Simulation summary

In3GaAsP3 in Pm, monoclinic / r2SCAN / volume 25 Å3/atom
wurtz-stannite Cu2ZnSiS4 / PET-MAD-S 1.6 (machine-learned potential) / volume 18 Å3/atom [expt.: volume 18.26 Å³/atom (296 K, diffraction)]